half-Heusler MgCuSb by PBEsol → mean density of states in a window of roughly ±0.4 eV centred on EF 0.150 states/eV per atom
cubic perovskite LaGaO3 by GW (G₀W₀@PBE) → calculated electronic band gap 4.57 eV [expt.: LaGaO3 (Pnma): band gap 4.4 eV]